{"compound": "trigonal Cd2ZnSSe2", "space_group": "P3m1", "method": "r2SCAN+D4", "theoretical direct band gap [eV]": 1.281}
{"compound": "orthorhombic MgGeN2", "system": "Pd atom occupying a Ge lattice site, 1-in-8 replacement", "method": "DFT-r2SCAN", "net spin magnetic moment per cell [μ_B]": 1.999, "maximum local spin moment [μ_B]": 0.806}
{"compound": "BaPbHgO2Br2", "space_group": "Cm", "method": "DFT-HSE06", "theoretical widest band gap in the vicinity of the Fermi level [eV]": 3.884, "theoretical energy separation between the highest filled and lowest empty states [eV]": 3.884}
{"compound": "Hf6BGe2", "space_group": "P31m", "method": "r2SCAN+D3(BJ)-ATM", "DOS near EF (about ±0.4 eV) [states/eV per atom]": 0.578}
{"compound": "tetragonal TiNb2Sb", "space_group": "P42/mmc", "system": "neutral Ti antisite on the Nb site, supercell size: 32 atoms", "method": "DFT-r2SCAN", "average outward displacement of the defect's nearest neighbors [Å]": -0.001, "maximum host-atom displacement Δr_max [Å]": 0.024}
{"compound": "ScRuIn", "system": "thin film exposing the (10-10) face, film thickness ~11 Å, plane indexed on the ordered lattice, Si replacing the outermost In atoms", "method": "DFT-PBEsol", "theoretical band gap [eV]": 0.00}
{"compound": "Rh4Pt", "space_group": "I4/m", "method": "DFT-r2SCAN", "enthalpy of formation [eV/atom]": -0.02}
{"compound": "monoclinic Sc4Se3Te3", "space_group": "C2/m", "method": "r2SCAN+D3(BJ)", "remark": "doubtful", "electron effective mass [m_e]": 0.60}
{"compound": "monoclinic SnSiTe3", "space_group": "C2/m", "method": "DFT (LDA)", "average volume per atom [Å^3/atom]": 32.2}
{"compound": "Z-phase NbCrN", "system": "(110)-oriented surface, slab thickness = 10.6 Å", "method": "DFT-r2SCAN", "work function Φ [eV]": 3.72}
{"compound": "Ag2In", "space_group": "Pnma", "system": "(010) surface, 8.4 Å film", "method": "MS1", "remark": "doubtful", "DOS near EF (about ±0.2 eV) [states/eV per atom]": 0.305}
{"compound": "monoclinic Ag4TeSe3S2", "space_group": "Cm", "method": "PET-OMat-S (machine-learned potential)", "enthalpy of formation [eV/atom]": -0.01}
{"compound": "wurtzite-stannite Ag2ZnSiS4", "method": "DFT (LDA)", "theoretical band gap [eV]": 1.11, "expt.": "Ag2ZnSiS4 (Pc): optical gap = 3.28 eV (at an unstated temperature, by diffuse reflectance spectroscopy)"}
{"compound": "tetragonal V2PdAuNi8", "space_group": "P-4m2", "method": "vdW-DF3-opt2", "remark": "doubtful: the average over energy may be far from the value at the Fermi level itself, and can even change the other way", "DOS near EF (about ±0.4 eV) [states/eV per atom]": 1.056}
{"compound": "LiNbO3-type MgTiO3", "method": "DFT-PBEsol", "electron effective mass [m_e]": 1.81}
{"compound": "rhombohedral Au2GeSb", "space_group": "R-3m", "system": "(11-20)-oriented surface, slab thickness = 7.9 Å", "method": "DFT (LDA)", "work function Φ [eV]": 4.91}